CoCu2Al3 (space group Fmm2), at 10 GPa by DFT (PBEsol) → lattice constant a 4.562 Å, lattice constant b 8.698 Å, lattice constant c 7.475 Å, density 5.978 g/cm³, mean distance to the nearest neighbour 2.388 Å, longest distance from Co to its first shell of neighbours 2.989 Å
PtNiSi2 (space group Pmn21) by PW91 → theoretical band gap 0.0 eV
EuZn$_{3}$Al$_{7}$ (space group R-3c, rhombohedral) by PBE+U → largest spin moment on one atom 6.710 μB
WIr (space group P4/mmm, tetragonal) by PET-MAD-S 1.6 (machine-learned potential) → volume 15 Å³ per atom [lab value: WIr (Pmma): volume 14.78 Å³/atom (diffraction)]
tetragonal CaPdCoAs2 (space group P-4m2) by optB86b-vdW → density of states within about 0.4 eV of the Fermi level 0.676 states/eV per atom, largest spin moment on one atom 1.153 μB
RuCo2NiSi8 (space group Cmmm), +2% biaxial strain in the (001) plane by GFN1-xTB (tight binding) (remark: doubtful: it relaxed to a cell whose proportions differ from the given one's by over 8%) → energy relative to the unstrained cell 5.567 meV/atom, mean in-plane stress, positive in tension 3.003 GPa
GeSe2 (space group I-42d) by DFT (PBE) (remark: without LO-TO splitting) → top optical phonon 284 cm⁻¹
ordered Sn$_{0.125}$Ge$_{0.875}$ (space group I-42m, tetragonal) by DFT (r2SCAN) (remark: doubtful: it includes the strain energy of another functional's geometry) → energy of formation 0.0 eV per atom
MoSe2, sheet, +1% uniaxial strain in its plane, at right angles to a shortest lattice vector by DFT (PBEsol) (remark: without LO-TO splitting) → top optical phonon 355 cm⁻¹
Pb$_{2}$HfSnO$_{6}$ (space group P4mm, tetragonal), (001) in-plane biaxial strain of -0.5% by DFT (PBEsol) → energy relative to the unstrained cell 0.706 meV/atom, mean in-plane stress, positive in tension -1.371 GPa
CsCl-type MgAu by PW91 → bulk modulus 83 GPa
ScYO$_{3}$ (space group R32, rhombohedral) by DFT (LDA) → theoretical band gap 4.3 eV [lab value: ScYO3 (amorphous): band gap 6.0 eV (film)]
niobium (Nb) (space group Im-3m, cubic) by PBE+D3(BJ)-ATM+SOC → density of states within about 0.2 eV of the Fermi level 1.494 states/eV per atom, mean Fermi velocity 5.661 10⁵ m/s
BaPbHf$_{2}$O$_{6}$ (space group Amm2, orthorhombic) by PBEsol+U (remark: doubtful) → hole mass (harmonic mean over directions) 1.624 m_e
ordered ZnS$_{0.5}$Se$_{0.25}$Te$_{0.25}$ (space group Pmm2, orthorhombic) by DFT (PBEsol) (remark: without LO-TO splitting) → top optical phonon 302 cm⁻¹
CO2 (space group P3121) by MACE-MPA-0 (machine-learned potential) → energy of formation -0.9 eV per atom
NbReS$_{4}$, isolated sheet, both in-plane lattice constants changed by +1.6% by HSE06@PBE → theoretical band gap 1.4 eV
manganese(II) oxide (MnO) (space group R-3m, rhombohedral) by DFT (r2SCAN) → hole mass (harmonic mean over directions) 0.827 m_e, largest spin moment on one atom 4.424 μB [lab value: ordered moment 4.7 μB (NaCl type, rhombohedrally distorted, for Mn)]
AuScF4 (space group Cmmm) by r2SCAN+D3(BJ) → density 5.451 g/cm³, mean distance to the nearest neighbour 2.074 Å, lattice constant a 7.643 Å, lattice constant b 7.996 Å, lattice constant c 3.169 Å, mean distance from the Sc site to its 6 nearest neighbours 2.021 Å
V$_{2}$MoS$_{6}$ (space group P4$_{2}$/mnm, tetragonal), at 15 gigapascals by DFT (r2SCAN) → density of states within about 0.4 eV of the Fermi level 0.592 states/eV per atom
InGa$_{3}$Al$_{2}$P$_{6}$ (space group Cm, monoclinic), (100) in-plane biaxial strain of +1.6% by GFN1-xTB (tight binding) → energy relative to the unstrained cell 5.059 meV/atom, mean in-plane stress, positive in tension 2.204 GPa
ordered WS$_{1.5}$Se$_{0.5}$ (space group P3m1, trigonal) by PBE0@PBE → theoretical band gap 1.9 eV
Ba2YTaO6 (space group P4/mmm), -2% uniaxial strain along [110] by DFT (PBE) → mean electron mass 0.59 electron masses
γ-germanium telluride by optB88-vdW → energy of formation -0.1 eV per atom [lab value: GeTe (R3m): formation enthalpy -33.5 kJ/mol, or -0.174 eV/atom]